Computed values

HSE06 hybrid DFT run on CaAlF6 [Fm-3m], +1.5% uniaxial strain along [111], other dimensions held (remark: without LO-TO splitting) finished: ω_max(Γ) = 575 cm-1
HSE06 hybrid DFT run on tetragonal KAgC2 [P42/mmc, no. 131] (remark: without LO-TO splitting) finished: ω_max(Γ) = 2071 cm-1 [experimental value: KAgC2 (P4/mmm): highest zone-centre phonon 1963 cm⁻¹ (Raman)]
SevenNet-l3i5 (machine-learned potential) run on tetragonal MgBePb2As4 [I-4, no. 82] (remark: without LO-TO splitting) finished: ω_max(Γ) = 496 cm-1
PET-OMat-S (machine-learned potential) run on monoclinic Li2CaThTe4 [P2/m, no. 10] (remark: without LO-TO splitting) finished: ω_max(Γ) = 222 cm-1
DFT (PBEsol) run on rhombohedral CdIn2SnO6 [R-3, no. 148] (remark: without LO-TO splitting) finished: ω_max(Γ) = 636 cm-1
r2SCAN meta-GGA run on tetragonal Pd5Al7 [I4mm, no. 107] (remark: without LO-TO splitting) finished: ω_max(Γ) = 361 cm-1
MACE-MPA-0 (machine-learned potential) run on monoclinic In4BAs2PSb2 [Cm, no. 8], -1.6% biaxial strain in the (001) plane (remark: without LO-TO splitting) finished: ω_max(Γ) = 451 cm-1
DFT (PBEsol) run on tetragonal SrGe3Si [I4mm, no. 107] (remark: without LO-TO splitting) finished: ω_max(Γ) = 275 cm-1